Calculated properties

- orthorhombic CaCo2O3 [Pmmn]: PBE+U atomic volume 13.2 Å^3/atom
- monoclinic GeSi2O6 [C2], -2% biaxial strain in the (001) plane: rigid-ion Morse (force field) atomic volume 13.2 Å^3/atom
- orthorhombic Ga3PAs2 [Pmm2], +1% biaxial strain in the (100) plane: PBEsol atomic volume 22.1 Å^3/atom
- MnCoB4 [Pmm2]: PBEsol atomic volume 7.6 Å^3/atom
- monoclinic K2VF5 [C2/m]: PBE+U atomic volume 16.1 Å^3/atom
- rhombohedral GaAlO3 [R-3], at 3 GPa: PBEsol atomic volume 9.0 Å^3/atom
- cubic Cd3HgTe4 [P-43m]: RPBE+D3 atomic volume 35.9 Å^3/atom
- trigonal CSi2 [P3m1]: LAK atomic volume 13.1 Å^3/atom
- monoclinic scandium orthoaluminate [Cm]: r2SCAN atomic volume 10.8 Å^3/atom; vs experiment: ScAlO3 (Pnma): volume = 9.30 Å³/atom (293 K, diffraction)
- monoclinic silicon(IV) oxide [Cc], -3% uniaxial strain along [100]: PBE+D3 atomic volume 13.7 Å^3/atom; vs experiment: unstrained SiO2 (Cc): volume = 14.74 Å³/atom (diffraction)
- monoclinic ZrTa4C5 [C2/m], +2.4% biaxial strain in the (001) plane: PBE atomic volume 12.0 Å^3/atom
- orthorhombic Cd2ZnS3 [Imm2], at 1.5 GPa: PET-OMat-S (machine-learned potential) atomic volume 23.4 Å^3/atom
- hexagonal TaInSe2 [P-6m2]: optB88-vdW atomic volume 24.5 Å^3/atom
- GaTa [Cmmm], -3% uniaxial strain along [010]: LDA atomic volume 15.7 Å^3/atom
- GeSc2Se2Te2 [I-4m2]: LDA atomic volume 25.0 Å^3/atom
- orthorhombic ZrV [Cmmm]: vdW-DF-cx (remark: not the ground state) atomic volume 17.5 Å^3/atom
- tetragonal Th2Cu [I4/mcm]: PBEsol atomic volume 24.4 Å^3/atom; vs experiment: volume = 26.00 Å³/atom (diffraction)
- Mg2Pt [P6222], -1% biaxial strain in the (10-10) plane: PET-OMat-S (machine-learned potential) atomic volume 18.9 Å^3/atom
- tetragonal Sr2HfTiO6 [I4/m], +3.6% biaxial strain in the (001) plane: PET-OMat-S (machine-learned potential) atomic volume 13.7 Å^3/atom
- zircon-type lutetium(III) phosphate [I4_1/amd]: PET-OMAD-S (machine-learned potential) atomic volume 11.7 Å^3/atom; vs experiment: volume = 11.40 Å³/atom (diffraction)
- orthorhombic Ta3SbO10 [Amm2]: PET-OMat-S (machine-learned potential) atomic volume 17.5 Å^3/atom
- tetragonal Ti2Mo2CN [I-4m2], at 3 GPa: PBEsol atomic volume 12.2 Å^3/atom
- rhombohedral HgCdSTe [R3m]: PET-OMat-S (machine-learned potential) atomic volume 31.6 Å^3/atom
- orthorhombic Al2PAs [Pmn2_1]: PBE+D3(BJ) atomic volume 21.5 Å^3/atom
- orthorhombic GeSiCSn [Pmm2]: PET-OMAD-S (machine-learned potential) atomic volume 18.1 Å^3/atom
- tetragonal iron trigallide [P4_2/mnm]: vdW-DF-cx atomic volume 15.8 Å^3/atom; vs experiment: volume = 16.12 Å³/atom (diffraction)
- CdF2 [P42/mnm], +2.4% biaxial strain in the (001) plane: PBEsol atomic volume 15.7 Å^3/atom; vs experiment: unstrained CdF2 (Fm-3m): volume = 13.03 Å³/atom (diffraction)
- tetragonal Hf2GeSiO8 [I-4], at 12 GPa: MACE-MPA-0 (machine-learned potential) atomic volume 9.8 Å^3/atom
- LiInHf2O6 [Pmm2]: PBEsol atomic volume 14.0 Å^3/atom
- orthorhombic diphosphorus pentaselenide [Fdd2], +1.2% biaxial strain in the (100) plane: optB88-vdW atomic volume 29.4 Å^3/atom; vs experiment: unstrained P2Se5 (P21/c): volume = 26.97 Å³/atom (295 K, diffraction)
- orthorhombic In5P2As3 [Imm2], -1% biaxial strain in the (010) plane: r2SCAN atomic volume 27.0 Å^3/atom
- AlB2-type niobium diboride, +2% uniaxial strain along [0001]: LDA atomic volume 9.1 Å^3/atom